Calculated properties

* B1 vanadium carbide: PET-OMat-S (machine-learned potential) (remark: without LO-TO splitting) highest phonon wavenumber at q = 0 (without LO–TO splitting) 563 cm⁻¹
* lithium hydroxide [P4/nmm, tetragonal]: PBE+D3(BJ) (remark: without LO-TO splitting) highest phonon wavenumber at q = 0 (without LO–TO splitting) 3781 cm⁻¹ [experiment: highest zone-centre phonon = 3678 cm⁻¹ (powder, infrared absorption)]
* ordered Mg0.5Zn0.5Se [R-3m, rhombohedral]: PET-OMat-S (machine-learned potential) (remark: without LO-TO splitting) highest phonon wavenumber at q = 0 (without LO–TO splitting) 252 cm⁻¹
* B1 gallium arsenide: rSCAN (remark: without LO-TO splitting) highest phonon wavenumber at q = 0 (without LO–TO splitting) 110 cm⁻¹ [experiment: GaAs (F-43m): highest zone-centre phonon = 267.5 cm⁻¹ (zone-centre TO phonon)]
* HfSSe [C2/m, monoclinic]: PET-OMAD-S+D3(BJ) (machine-learned potential) (remark: without LO-TO splitting) highest phonon wavenumber at q = 0 (without LO–TO splitting) 307 cm⁻¹
* sodium peroxide [P-62m, hexagonal], (11-20) biaxial strain, ε = -0.8%: DFT-PBE (remark: without LO-TO splitting) highest phonon wavenumber at q = 0 (without LO–TO splitting) 834 cm⁻¹ [experiment: unstrained NaO (P-62m): highest zone-centre phonon = 793 cm⁻¹ (powder, Raman spectroscopy)]
* Pb2HfTiO6 [P4mm]: MACE-MPA-0 (machine-learned potential) (remark: without LO-TO splitting) highest phonon wavenumber at q = 0 (without LO–TO splitting) 776 cm⁻¹
* ordered AlAs0.5Sb0.5 [R3m, rhombohedral]: DFT-PBEsol (remark: without LO-TO splitting) highest phonon wavenumber at q = 0 (without LO–TO splitting) 355 cm⁻¹
* BaCaOS [Cmcm, orthorhombic]: DFT-r2SCAN (remark: without LO-TO splitting) highest phonon wavenumber at q = 0 (without LO–TO splitting) 589 cm⁻¹
* AuBr [P42/ncm], -3% uniaxial strain along [100]: PBE+D3(BJ) (remark: without LO-TO splitting) highest phonon wavenumber at q = 0 (without LO–TO splitting) 239 cm⁻¹
* 2H-tungsten diselenide, (0001) biaxial strain, ε = -1%: GFN1-xTB (tight binding) (remark: without LO-TO splitting) highest phonon wavenumber at q = 0 (without LO–TO splitting) 314 cm⁻¹ [experiment: unstrained WSe2 (P63/mmc): highest zone-centre phonon = 310 cm⁻¹ (resonant Raman scattering)]
* TiSiC2 [P63mc, hexagonal]: DFT-r2SCAN (remark: without LO-TO splitting) highest phonon wavenumber at q = 0 (without LO–TO splitting) 816 cm⁻¹
* In2GaPAs2 [P3m1, trigonal]: DFT-PBE (remark: without LO-TO splitting) highest phonon wavenumber at q = 0 (without LO–TO splitting) 302 cm⁻¹
* GeBi2Te4, two-dimensional crystal: DFT-PBEsol (remark: without LO-TO splitting) highest phonon wavenumber at q = 0 (without LO–TO splitting) 159 cm⁻¹
* TiCo2Ag [P4/mmm]: MACE-MPA-0 (machine-learned potential) (remark: without LO-TO splitting) highest phonon wavenumber at q = 0 (without LO–TO splitting) 260 cm⁻¹
* Y2GeHfO7 [Cm]: DFT-r2SCAN (remark: without LO-TO splitting) highest phonon wavenumber at q = 0 (without LO–TO splitting) 902 cm⁻¹
* rutile TiO2 [P42/mnm]: DFT-PBEsol (remark: without LO-TO splitting) highest phonon wavenumber at q = 0 (without LO–TO splitting) 794 cm⁻¹ [experiment: highest zone-centre phonon = 826 cm⁻¹ (rutile, single crystal, B2g mode)]
* HgGaS2Cl [P2/m, monoclinic]: DFT-PBE (remark: without LO-TO splitting) highest phonon wavenumber at q = 0 (without LO–TO splitting) 349 cm⁻¹
* titanium monosilicide [Cmmm, orthorhombic], uniaxial [001] strain of +1.5%, laterally clamped: PET-OMat-S (machine-learned potential) (remark: without LO-TO splitting) highest phonon wavenumber at q = 0 (without LO–TO splitting) 352 cm⁻¹
* InSnTe2 [P4/mmm, tetragonal], +1% (001) biaxial strain, out-of-plane dimension fixed: DFT-r2SCAN (remark: without LO-TO splitting) highest phonon wavenumber at q = 0 (without LO–TO splitting) 96 cm⁻¹
* zinc tin nitride [P3m1, trigonal], constrained to the ZnGeN2 lattice: DFT-PBE (remark: without LO-TO splitting) highest phonon wavenumber at q = 0 (without LO–TO splitting) 706 cm⁻¹
* PbSb [P-6m2, hexagonal], constrained to the PbBi lattice: DFT-PBEsol (remark: without LO-TO splitting) highest phonon wavenumber at q = 0 (without LO–TO splitting) 48 cm⁻¹
* beta-gallium selenide [P63/mmc, hexagonal], +2.4% (0001) biaxial strain, out-of-plane dimension fixed: PBE+D3(BJ) (remark: without LO-TO splitting) highest phonon wavenumber at q = 0 (without LO–TO splitting) 292 cm⁻¹ [experiment: unstrained GaSe (hexagonal layered (beta), P63/mmc): highest zone-centre phonon = 306.4 cm⁻¹ (single crystal, Raman scattering)]
* ordered Cd0.5Zn0.5Se [P63mc, hexagonal], (0001) biaxial strain, ε = -3%: Stillinger-Weber (force field) (remark: without LO-TO splitting) highest phonon wavenumber at q = 0 (without LO–TO splitting) 328 cm⁻¹